Computed values

Crystal & Symmetry & Functional & Compression modulus [GPa] & experimental value \\
\hline
Cu4 Li7 Na1 Pb2 Sn2 & P4̄2m & r²SCAN & 51 & - \\
Th2S3-type Ti₂O₃ & - & r²SCAN+U & 209 & bulk modulus 258.3 GPa (powder, synchrotron X-ray diffraction under pressure) \\
Cu2 Mg1 O4 Ti1 & C2/m & r²SCAN+U & 141 & - \\
Ba2LaMoO6 & C2/m & r²SCAN+U & 128 & - \\
GaB4N5 & I-4m2 & r²SCAN & 338 & - \\
As2 Si5 & C2/m & r²SCAN & 61 & - \\
Mn1 Ru1 Sn1 & P4/nmm & r²SCAN & 91 & - \\
Cs2NiGaO4 & I-4 & r²SCAN+U & 71 & - \\